Calculated properties

Task: estimate the vdW-DF2 result for B11 TiAg [No. 129].
Answer: D(E) averaged from about 0.4 eV below to about 0.4 eV above E_F 0.654 states/eV per atom

Task: estimate the hybrid DFT (HSE06) result for B substituting for C (next to 4 Si) in SnSi5C6 [C222] (1 in 12).
Answer: calculated largest energy gap near the Fermi level 1.580 eV and calculated HOMO-LUMO gap 0.000 eV

Task: estimate the hybrid DFT (HSE06) result for the Pd2Ag7 (0001) surface [No. 162] (13.9 Å thick film) (remark: doubtful: it includes the strain energy of another functional's geometry).
Answer: surface energy per unit area 0.76 J/m2

Task: estimate the DFT (PBEsol) result for IrNi6Ag [No. 123].
Answer: D(E) averaged from about 0.4 eV below to about 0.4 eV above E_F 1.510 states/eV per atom, spin polarization ratio near the Fermi energy -24.74 % and largest on-site spin moment 0.501 μ_B

Q: What does HSE12s give for PbCd2Hg2Se5 [No. 1]?
A: The calculated largest energy gap near the Fermi level is 1.481 eV and the calculated HOMO-LUMO gap is 1.481 eV.

Q: What does DFT (PBEsol) give for Nb_Zr (site 1 of 2) in ZrCo3B2 [No. 166] (1/6 substitution)?
A: The substitutional energy is 0.54 eV.

Task: estimate the DFT (PBEsol) result for Zn substituting for Co (site 1 of 3) in La2Co3NiSi4 [C222] (1 in 9) (remark: doubtful).
Answer: total magnetic moment per cell 4.338 μ_B

Task: estimate the DFT (PBEsol) result for Va_Si^0 in HfNi9Si2 [No. 123] (48-atom cell, μ_i = μ_i(pure element)).
Answer: E_f 3.83 eV

Task: estimate the PBEsol+DMFT result for Zr5FeSb3 [No. 193].
Answer: largest persistent d-electron local moment in the paramagnet 1.151 μ_B and highest instantaneous on-site magnetic moment of the d electrons 2.030 μ_B

Task: estimate the DFT (r2SCAN) result for Ni_Pt (11-fold site) in LaPt6Ge3Si [No. 187] (1/18 substitution).
Answer: substitutional energy 0.48 eV

Task: estimate the PET-MAD-S 1.6+D3(BJ) (machine-learned potential) result for FrICl2 [No. 166].
Answer: B_0 23 GPa

Task: estimate the hybrid DFT (HSE06) result for the MgBeSe2 (010) surface [No. 8] (7.7 Å thick film).
Answer: ionization potential 6.65 eV

Task: estimate the OFR2 result for Bi3Sb2Se2 [P-1].
Answer: D(E) averaged from about 0.4 eV below to about 0.4 eV above E_F 0.318 states/eV per atom

Task: estimate the DFT (r2SCAN) result for Mg3Ag12Al [No. 123].
Answer: D(E) averaged from about 0.4 eV below to about 0.4 eV above E_F 0.290 states/eV per atom

Q: What does optB88-vdW give for the IrIn2O6 (001) surface [No. 58] (17.4 Å thick film)?
A: The D(E) averaged from about 0.2 eV below to about 0.2 eV above E_F is 0.551 states/eV per atom.

Q: What does BLYP give for F_O (site 1 of 2) in Ba2Ir3O9 [No. 197] (1/18 substitution) (remark: doubtful: it includes the strain energy of another functional's geometry)?
A: The substitutional energy is -1.25 eV.

Task: estimate the hybrid DFT (HSE06) result for Al_Cd in Cu2CdO4 [No. 88] (1/4 substitution).
Answer: calculated largest energy gap near the Fermi level 1.555 eV and calculated HOMO-LUMO gap 0.000 eV

Task: estimate the vdW-DF3-opt2 result for niobium gallium carbide [No. 166].
Answer: D(E) averaged from about 0.4 eV below to about 0.4 eV above E_F 0.470 states/eV per atom

Q: What does DFT (r2SCAN) give for a two-dimensional crystal of ordered InSe0.25S0.75 (remark: doubtful)?
A: The ionization potential is 6.44 eV.

Task: estimate the DFT (r2SCAN) result for Sr3GeO [No. 62].
Answer: a 7.152 Å, lattice parameter b 10.11 Å and unit-cell edge length c 7.134 Å
When Sr3GeO (Pnma) is measured, a = 7.133, b = 10.097, c = 7.145 Å (diffraction, on the paper's own axes).

Q: What does AM05 give for Hg_i^0 in MgCd2Hg2Te5 [No. 8] (30-atom cell, μ_i = μ_i(pure element)) (remark: doubtful: it includes the strain energy of another functional's geometry)?
A: The E_f is 1.09 eV.

Q: What does hybrid DFT (HSE06) give for Rh_i^0 in CaRh2O6 [No. 162] (27-atom cell, μ_i = μ_i(pure element)) (remark: doubtful: it includes the strain energy of another functional's geometry)?
A: The E_f is -3.11 eV.

Q: What does DFT (PBEsol) give for Y2RhSn [P21/m]?
A: The lowest zone-center optical phonon frequency (negative if imaginary) is 61.27 cm-1.

Q: What does HSEsol give for Hf_i^0 in Hf2Se3 [No. 163] (supercell of 40 atoms)?
A: The D(E) averaged from about 0.4 eV below to about 0.4 eV above E_F is 0.394 states/eV per atom.